formula & symmetry & functional & result & experiment \\
\hline
NbIr3 & Pm-3m & DFT-r2SCAN & volume 15 Å³/atom & volume = 14.72 Å³/atom (diffraction) \\
Ga4IrRhLi & P4/mmm & DFT-r2SCAN & energy of formation -0.5 eV/atom & - \\